formula	space group	case	method	remark	result	measured
trigonal TiWCrC₃	P3m1, #156	-	DFT-HSE06	-	DOS near EF (about ±0.2 eV) 0.179 states/eV per atom; spin polarisation near the Fermi level 17.42 %; Voigt–Reuss–Hill shear modulus 164.8 GPa; aggregate Young's modulus Y (VRH) 415.5 GPa; elastic modulus C11 590.8 GPa; elastic modulus C12 147.5 GPa	-
A15 Mo3Sn	Pm-3n	-3% biaxial strain in the (001) plane	HISS	-	lowest q = 0 optical phonon frequency ν_opt (minus sign if imaginary) 108.4 cm^-1	-
w-BN	-	-	HLE17	-	calculated minimum direct band gap 9.414 eV	BN (hexagonal (layered), P63/mmc): smallest direct gap 6.42 eV (film, 300 K, photocurrent excitation spectroscopy)
tetragonal ZnSc₂SnN₄	I4̄, #82	-	mBJ	doubtful	hole eff. mass (directional harmonic avg.) 2.748 m_e	-
cubic LaAlF₆	Fm3̄m, #225	-	DFT-r2SCAN	-	volume per atom 17.7 Å³/atom	-
cubic ordered Mg₀.₅Zn₀.₅In₂O₄	F4̄3m, #216	-1.5% uniaxial strain along [111]	DFT-r2SCAN	-	a 8.917 Å; D_calc 6.344 g cm⁻³; average nearest-neighbor distance 2.064 Å; smallest first-neighbour distance of oxygen 2.008 Å; distance from oxygen to the furthest atom in its first coordination sphere 2.183 Å; average transverse strain 0.437 %	-
Cd3Al3Bi3SeS2	Cm	on the lattice of Cd3Ga3Bi3SeS2	DFT-PBEsol	without LO-TO splitting	highest-frequency Γ mode without LO–TO splitting 386 cm^-1	-
trigonal CdTiTeO₆	P312, #149	-	r2SCAN+D3(BJ)	without LO-TO splitting	highest-frequency Γ mode without LO–TO splitting 698 cm^-1	-
L11 PdAg	-	-	DFT-r2SCAN	-	ρλ figure of merit for basal-plane transport 8.224 10⁻¹⁶ Ω m²; ρλ product along [001] 13.60 10⁻¹⁶ Ω m²	-
monoclinic CuCdAlS₃	Cm, #8	-	DFT-r2SCAN	-	volume per atom 20.5 Å³/atom	-
tetragonal Mg₂BeHgTe₄	P4̄2m, #111	-	DFT (LDA)	doubtful	ε∞ (isotropic average) 8.248; direction-averaged n(0) 2.872	-
monoclinic Tl₂SnPbSe₃	Cm, #8	-	DFT-r2SCAN	-	E_form -0.50 eV per atom	-
L10 CoPt	P4/mmm, #123	-1.2% uniaxial strain along [110]	MEAM (force field)	-	lowest q = 0 optical phonon frequency ν_opt (minus sign if imaginary) 171.7 cm^-1	-
tetragonal CdCrSn	P4/nmm, #129	-	DFT-HSE06	-	calculated VBM–CBM gap 0.00 eV	-
trigonal HfSSe	P3m1, #156	+2% biaxial strain in the (0001) plane, other dimensions held	PET-OMAD-S+D3(BJ) (machine-learned potential)	-	total energy per atom referenced to zero strain 7.880 meV per atom; average in-plane stress (σxx + σyy)/2 (tensile > 0) 2.857 GPa	-
orthorhombic ordered Sn₀.₅Ge₂.₅C	Cmm2, #35	at 6 GPa	HSE12s	doubtful: the cell's symmetry or starting geometry may have kept it from a lower structure	volume per atom 16.8 Å³/atom	-
tetragonal ordered CaIn₀.₅Ga₀.₅N	P4mm, #99	-	DFT-PBEsol	without LO-TO splitting	highest-frequency Γ mode without LO–TO splitting 692 cm^-1	-
monoclinic Na₂Se₅	C2/m, #12	on the lattice of Na2Te5	DFT-r2SCAN	-	average nearest-neighbor distance 2.644 Å; mean first-shell distance at the Se site 3.145 Å	-
LaYTl2Te3S	Pm	-	DFT-r2SCAN	doubtful	average electron effective mass 0.78 m_e	-
hexagonal BaCd₂	P6/mmm, #191	-	DFT-r2SCAN	doubtful: it relaxed to a cell whose proportions differ from the given one's by over 8%	ΘD (elastic) 129.8 K	-
rhombohedral CaBiO₃	R3, #146	at 10 GPa	r2SCAN+D3(BJ)-ATM	without LO-TO splitting	highest-frequency Γ mode without LO–TO splitting 661 cm^-1	-
hexagonal Pt₃Ag	P6̄m2, #187	-	DFT-r2SCAN	-	volume per atom 15.7 Å³/atom	Pt3Ag (Pm-3m): volume 14.83 Å³/atom (diffraction)
trigonal YLaAl₂Si₂	P3̄m1, #164	-	PET-OMAD-S (machine-learned potential)	without LO-TO splitting	highest-frequency Γ mode without LO–TO splitting 430 cm^-1	-
orthorhombic NbPt₂	Immm, #71	+1.6% biaxial strain in the (001) plane, other dimensions held	r2SCAN+SOC	-	DOS near EF (about ±0.2 eV) 0.579 states/eV per atom; average vF 5.722 10⁵ m/s; total energy per atom referenced to zero strain 15.01 meV per atom; average in-plane stress (σxx + σyy)/2 (tensile > 0) 9.063 GPa	-